Simulation summary

| crystal | space group | theory | result | expt. |
|---|---|---|---|---|
| Mg3Zr3N | Fd-3m, cubic | DFT (r2SCAN) | cell volume per atom 18.7 Å3/atom | - |
| Cu2Ga2Te3S | C2 | r²SCAN+rVV10 | G-modulus 30 GPa; E-modulus 79 GPa | - |
| scheelite strontium tungstate | I41/a, tetragonal | DFT (r2SCAN) | a-axis lattice thermal conductivity at room temperature (r2SCAN, phonon BTE) 3.17 W m⁻¹ K⁻¹; κ_L along b at room temperature (r2SCAN, phonon BTE) 3.17 W m⁻¹ K⁻¹; c-axis κ_lat at room temperature from first-principles Boltzmann transport (r²SCAN) 3.02 W m⁻¹ K⁻¹; mean free path above which phonons carry half of the heat at room temperature (Boltzmann transport, r²SCAN) 19.4 nm; isotopically pure average lattice thermal conductivity at room temperature (r2SCAN, BTE) 3.14 W m⁻¹ K⁻¹; four-phonon scattering fraction for heat-carrying modes at room temperature from the Boltzmann transport equation with r2SCAN 5.9 % | thermal conductivity = 3.133 W/(m K) (in the basal plane, 303.15 K, laser flash diffusivity with DSC specific heat), thermal conductivity = 2.948 W/(m K) (scheelite, along c) |
| Sc2MoO6 | P321 | the Bethe-Salpeter equation for an X-ray absorption spectrum (on r²SCAN's bands) | Bethe–Salpeter O 1s photoabsorption cross section at the lowest-energy peak 1.72 Mb | - |